Simulation summary

At the vdW-DF-cx level, Pt4Cd3Al (I4/mmm) shows a volume of 16.3 Å³ per atom.
According to optPBE-vdW, Ti2CrN (R3m) has a volume of 12.7 Å³ per atom.
According to OFR2, ZrTaBSn (P3m1) has a volume of 17.4 Å³ per atom.
According to DFT-r2SCAN, Ta4FeP (P4/mcc) has a volume of 15.6 Å³ per atom.
In experiments on CuSbS2 (Pnma), the volume is 20.70 Å³/atom (diffraction). According to DFT-PBEsol, chalcostibite CuSbS2 (Pnma) has a volume of 20.0 Å³ per atom.
At the PET-OMat-S (machine-learned potential) level, LaPd4Al3 (C2/m) shows a volume of 18.0 Å³ per atom.
According to DFT-PBEsol, LiNbCoAl (F-43m) (under uniaxial strain of -1.6% in the [110] direction) has a volume of 12.8 Å³ per atom.
At the DFT-r2SCAN level, CsZnCdBO3Cl2 (R3) (P = 0.5 GPa) shows a volume of 24.6 Å³ per atom.